triclinic MnFe$_3$V$_2$(PO$_4$)$_6$ (P1) by r2SCAN+U → cell volume per atom 11.9 Å^3/atom
Zr2Mn (P-3m1) by r2SCAN meta-GGA → cell volume per atom 20.3 Å^3/atom
BaLaZn4 (Imm2) by r2SCAN meta-GGA → cell volume per atom 24.2 Å^3/atom
orthorhombic Gd$_2$HgPb$_3$ (Cmmm) by r2SCAN meta-GGA → cell volume per atom 27.6 Å^3/atom
rhombohedral Sr$_2$Au$_{12}$Zn$_5$ (R-3m) by r2SCAN meta-GGA → cell volume per atom 18.9 Å^3/atom
rhombohedral La$_2$YCu$_2$Ga$_2$ (R-3m) by r2SCAN meta-GGA → cell volume per atom 21.8 Å^3/atom
orthorhombic Rb(N$_2$)(N$_3$) (Pmmn) by r2SCAN+rVV10 → cell volume per atom 18.6 Å^3/atom
monoclinic C$_{10}$H$_7$BF$_2$ (P2$_1$/c) by r2SCAN+rVV10 → cell volume per atom 9.7 Å^3/atom
monoclinic AuGe$_{13}$Si$_{17}$P (Pm) by r2SCAN meta-GGA → cell volume per atom 21.1 Å^3/atom
MnCu3 (P63/mmc) by r2SCAN meta-GGA → cell volume per atom 12.3 Å^3/atom
hexagonal Y$_2$ZnIn$_3$ (P6$_3$/mmc) by r2SCAN meta-GGA → cell volume per atom 24.0 Å^3/atom
orthorhombic Y$_3$AsS$_6$ (Cmc2$_1$) by r2SCAN meta-GGA → cell volume per atom 23.9 Å^3/atom
Gd2Re3B6 (C2/c) by r2SCAN meta-GGA → cell volume per atom 12.1 Å^3/atom
SrNiUSe3 (Cmcm) by r2SCAN meta-GGA → cell volume per atom 24.2 Å^3/atom
orthorhombic CsAuPuS$_3$ (Cmcm) by r2SCAN+rVV10 → cell volume per atom 26.9 Å^3/atom
Y3Cu4Zn2 (C2/m) by r2SCAN meta-GGA → cell volume per atom 18.8 Å^3/atom
Y2In9Sn (P4/mmm) by r2SCAN meta-GGA → cell volume per atom 25.3 Å^3/atom
rhombohedral TlSrTeI (R3m) by r2SCAN+rVV10 → cell volume per atom 40.4 Å^3/atom
tetragonal MgV$_4$Rh$_5$ (P4/mmm) by r2SCAN meta-GGA → cell volume per atom 13.9 Å^3/atom
Ca2LaNi4Ga2 (C2/m) by r2SCAN meta-GGA → cell volume per atom 18.7 Å^3/atom
orthorhombic CrFe$_2$AlB$_4$ (Pmmm) by r2SCAN meta-GGA → cell volume per atom 8.5 Å^3/atom
tetragonal Sm$_9$Sb$_5$O$_5$ (P4/n) by r2SCAN meta-GGA → cell volume per atom 24.2 Å^3/atom [measured: volume 23.80 Å³/atom (296 K, diffraction)]
cubic RhIrCuSi (F-43m) by r2SCAN meta-GGA → cell volume per atom 12.6 Å^3/atom
tetragonal YRhInGa$_4$ (P4/mmm) by r2SCAN meta-GGA → cell volume per atom 18.9 Å^3/atom